[r2SCAN+rVV10] CsK₃Sn₂Cl₈ in P1: volume = 30.0 Å^3/atom
[DFT-r2SCAN] ZrTiSi in I4/mmm: volume = 17.7 Å^3/atom
[DFT-r2SCAN] W₂ReRh₃ in P2₁/m: volume = 14.4 Å^3/atom
[r2SCAN+rVV10] CsY₃Hf₂Zr₂N₈ in R3̄m: volume = 14.0 Å^3/atom
[DFT-r2SCAN] Sr₂SbO₂(PO₄) in P2₁: volume = 16.1 Å^3/atom
[DFT-r2SCAN] Ra₂Hf₂Si₃O₁₂ in P2₁3, nonmagnetic calculation: volume = 14.6 Å^3/atom
[HSEsol] BaMg₁₆Zn₁₅Te₃₂ in C2: volume = 31.1 Å^3/atom
[PBE0] CeZr₆Sn₁₆TcO₄₈ in C2/m: volume = 12.2 Å^3/atom
[DFT-r2SCAN] Pt₈Ge₅As₃Se₈ in P1: volume = 18.9 Å^3/atom
[r2SCAN+rVV10] Ta₂NiTeSe₄ in Cmcm: volume = 23.1 Å^3/atom
[DFT-r2SCAN] EuY₇Si₇O₂₄(PO₄) in P1: volume = 13.1 Å^3/atom
[DFT-r2SCAN] NaCa₁₂Sn₄SbTe₁₈ in Cm: volume = 32.6 Å^3/atom
[r2SCAN0] Ba₁₆AuZr₃O₂₄ in P1̄: volume = 18.1 Å^3/atom
[DFT-r2SCAN] Lu3Hf13AsTe31 in P3m1: volume = 32.2 Å^3/atom
[DFT-r2SCAN] InTe in C2/m: volume = 37.5 Å^3/atom [measured: InTe (Fm-3m): volume 29.22 Å³/atom (diffraction)]
[DFT-r2SCAN] BaRu₂Ga₆ in I4/mmm: volume = 18.2 Å^3/atom
[DFT-r2SCAN] Ca₇HgO₈ in Fm3̄m: volume = 13.8 Å^3/atom
[DFT-r2SCAN] KHfTi2N4 in P21/m: volume = 11.9 Å^3/atom
[DFT-r2SCAN] WMn₃Si₄ in R3: volume = 12.9 Å^3/atom
[DFT-r2SCAN] Fe₈Co₁₆Sn₇P in Fm3̄m: volume = 13.0 Å^3/atom
[DFT-r2SCAN] theta-Al₂O₃: volume = 9.4 Å^3/atom [measured: volume 9.37 Å³/atom (diffraction)]
[DFT-HSE06] Mg₁₀Ni₅Sc₄O₂₁ in C2/m: volume = 10.0 Å^3/atom
[DFT-PBEsol] Sc₃Ni₆Si₂ in Im3̄m: volume = 13.4 Å^3/atom
[DFT-r2SCAN] ScB₃C₃ in P6̄2m: volume = 10.3 Å^3/atom
[r2SCAN+rVV10] HgInAs₂ in P4̄m2: volume = 27.8 Å^3/atom
[DFT-r2SCAN] Cu₂Ga in P6̄2m: volume = 12.6 Å^3/atom
[DFT-r2SCAN] Zn₆Sc₅N₉ in R3̄m: volume = 11.5 Å^3/atom
[DFT-r2SCAN] L12 YPt₃: volume = 17.2 Å^3/atom [measured: volume 16.84 Å³/atom (diffraction)]
[DFT-r2SCAN] GaZr₃Sn₃NbTe₄ in C2: volume = 23.3 Å^3/atom
[rev-vdW-DF2] half-Heusler ZrNiGe in F-43m: volume = 16.8 Å^3/atom
[DFT-r2SCAN] MgPt₂Sn₃ in P4₂/mcm: volume = 21.7 Å^3/atom
[HSE06+D3] PdMo13S26 in R3: volume = 17.2 Å^3/atom